At the HISS+SOC level, Fr2AgAuS2 in C2/m shows a computed E_g of 2.90 eV.

According to M05-2X, ordered Sn₀.₅Si₀.₅HfO₄ in C2/m, monoclinic has a computed E_g of 7.32 eV.

According to PBEsol, BaAgZn₂ in R3̄m, rhombohedral has a computed E_g of 0.00 eV.

At the WC level, RbAu₂PS₄ in I222, orthorhombic (in the RbAu₂PSe₄ lattice) shows a computed E_g of 1.31 eV.

According to HSE06, InGaAlAs₃ in Imm2, orthorhombic (in the InGaAlP₃ lattice) has a computed E_g of 1.85 eV.

At the PBEsol level, RbScGeBr₃Cl₃ in P1, triclinic shows a computed E_g of 2.87 eV.

According to DD-RSH-CAM, manganese hexafluorotitanate (MnTiF₆) in Fm3̄m, cubic has a computed E_g of 8.40 eV.

According to HSE06+D3, MgMn₂O₈ in P3̄m1, trigonal (remark: doubtful: it relaxed to a cell whose proportions differ from the given one's by over 8%) has a computed E_g of 3.04 eV.

According to PBEsol+D3(BJ), ordered Ga₀.₆Al₀.₄P₀.₂As₀.₈ in R3m, rhombohedral (uniaxial strain ε = -0.8% along [112̄0]) has a computed E_g of 0.98 eV.

At the rVV10 level, Cs₂SnBr₄I₂ in I4/mmm, tetragonal shows a computed E_g of 0.64 eV. Experiment gives Cs2SnBr4I2 (alloy, Fm-3m) an optical gap of 1.63 eV (film, UV-vis-NIR absorption edge).

According to optB86b-vdW, F in C2/m (at 4.5 GPa) has a computed E_g of 1.75 eV.

According to M06-SX, Hf₄CN₃ in Cmmm, orthorhombic has a computed E_g of 0.00 eV.

According to LDA (VWN), Ba₂SnPbO₆ in Fm3̄m, cubic has a computed E_g of 0.00 eV.

According to DD-PBE0, ordered Ba₀.₂₅Sr₀.₇₅O in P6₃/mmc, hexagonal has a computed E_g of 4.46 eV.

According to AM05, AgGeSiAs₂P in P1, triclinic has a computed E_g of 0.00 eV.

At the DD-RSH-CAM level, zinc-blende beryllium oxide shows a computed E_g of 10.92 eV. Experiment gives BeO (wurtzite, P63mc) a band gap of 10.59 eV.